Simulation summary

Q: What does r²SCAN give for ordered Cs0.5K0.5ZnP (P-3m1) (remark: without LO-TO splitting)?
A: The highest zone-center phonon frequency is 322 cm⁻¹.

Q: What does r²SCAN give for wurtzite magnesium sulfide (P6_3mc) (initialized in the wurtzite phase) (remark: doubtful: two programs disagree under PBEsol; without LO-TO splitting)?
A: The highest zone-center phonon frequency is 340 cm⁻¹.
Measurements on MgS (Fm-3m) find a highest zone-centre phonon of 240 cm⁻¹ (infrared spectroscopy).

Task: estimate the rVV10 result for SnF4 (tin(IV) fluoride) (C2/c) (pressure: 3 GPa) (remark: without LO-TO splitting).
Answer: highest zone-center phonon frequency 509 cm⁻¹

Task: estimate the rVV10 result for C4H5N3O2 (P1) (pressure: 3 GPa) (remark: doubtful: it relaxed to a cell whose proportions differ from the given one's by over 8%; without LO-TO splitting).
Answer: highest zone-center phonon frequency 3170 cm⁻¹

Task: estimate the LDA result for NiCo5Al2 (I4/mmm) (remark: without LO-TO splitting).
Answer: highest zone-center phonon frequency 388 cm⁻¹

Task: estimate the MACE-MPA-0 (machine-learned potential) result for Hg3Pb2SeTe4 (I4mm) (remark: without LO-TO splitting).
Answer: highest zone-center phonon frequency 143 cm⁻¹

Task: estimate the r2SCAN+D3(BJ) result for C22H24S4 (P-1) (remark: without LO-TO splitting).
Answer: highest zone-center phonon frequency 3212 cm⁻¹

Task: estimate the GGA-PBEsol result for BiScTe (P4/nmm) (remark: without LO-TO splitting).
Answer: highest zone-center phonon frequency 204 cm⁻¹

Q: What does rVV10 give for WReS3Se (P3m1) (remark: without LO-TO splitting)?
A: The highest zone-center phonon frequency is 395 cm⁻¹.

Task: estimate the PET-OMat-S (machine-learned potential) result for MoY6O12 (R-3) (remark: without LO-TO splitting).
Answer: highest zone-center phonon frequency 719 cm⁻¹

Q: What does GGA-PBEsol give for In2TlNaCl4 (P2/m) (remark: without LO-TO splitting)?
A: The highest zone-center phonon frequency is 170 cm⁻¹.

Task: estimate the PET-OMat-S (machine-learned potential) result for Nb4SiC2P (P-6m2) (remark: without LO-TO splitting).
Answer: highest zone-center phonon frequency 595 cm⁻¹

Q: What does PET-OMAD-S (machine-learned potential) give for Sn3SeTe2 (I4/mmm) (remark: without LO-TO splitting)?
A: The highest zone-center phonon frequency is 106 cm⁻¹.

Q: What does GGA-PBEsol give for Mo4Cr2Nb3 (P-3m1) (remark: without LO-TO splitting)?
A: The highest zone-center phonon frequency is 266 cm⁻¹.

Q: What does HSE06+D3(BJ) give for C7H10NO5P (P-1) (pressure: 2 GPa) (remark: without LO-TO splitting)?
A: The highest zone-center phonon frequency is 3289 cm⁻¹.

Q: What does SOGGA give for Li2SrSiTe4 (I222) (remark: without LO-TO splitting)?
A: The highest zone-center phonon frequency is 356 cm⁻¹.